First-principles data

Q: What does r²SCAN give for monoclinic C₅Nb₅Zr in C2/m?
A: The V/N is 12.4 Å³/atom.

Q: What does r²SCAN give for orthorhombic Ge₄Pt₄Y₃ in Immm?
A: The V/N is 18.6 Å³/atom.

Q: What does r²SCAN give for tetragonal Si₃Tc₂Zn in P4mm?
A: The V/N is 13.0 Å³/atom.

Task: estimate the r²SCAN result for hexagonal lanthanum vanadate in P6₂22.
Answer: V/N 17.9 Å³/atom
As measured, LaVO4 (P21/c) has a volume of 13.91 Å³/atom (diffraction).